First-principles data

When Li8Sb2O8(O2) (No. 2) is calculated with r2SCAN meta-GGA, the mean atomic volume is 9.6 Å³/atom.
When NaLiMg2H6 (Pmc21) is calculated with r2SCAN meta-GGA, the mean atomic volume is 10.2 Å³/atom.
We ran r2SCAN meta-GGA on HfCoH7 (No. 216) and found that its mean atomic volume is 6.7 Å³/atom.
When Ti6InBi (No. 200) is calculated with GGA-PBE, the mean atomic volume is 18.5 Å³/atom.
We ran HSE06 hybrid DFT on BaBiO2Cl (No. 63) and found that its mean atomic volume is 22.2 Å³/atom.
When InReO4F2 (No. 1) is calculated with r²SCAN+rVV10, the mean atomic volume is 13.1 Å³/atom.
When RbAgThTe3 (No. 63) is calculated with GGA-PBE, the mean atomic volume is 37.0 Å³/atom.
When CuO (P42/m) is calculated with r²SCAN+rVV10, the mean atomic volume is 9.9 Å³/atom. Experimentally, CuO (C2/c) has a volume of 10.13 Å³/atom (diffraction).
When NaPF6 (No. 36) is calculated with r2SCAN meta-GGA, the mean atomic volume is 12.3 Å³/atom. Experiment gives NaPF6 (Fm-3m) a volume of 13.79 Å³/atom (diffraction).
When Eu2H2ICl (P4/nmm) is calculated with r2SCAN meta-GGA, the mean atomic volume is 22.2 Å³/atom.
When Na2HF (Pnma) is calculated with GGA-PBE, the mean atomic volume is 16.1 Å³/atom.
We ran r2SCAN meta-GGA on Ta2CoB5 (No. 63) and found that its mean atomic volume is 8.8 Å³/atom.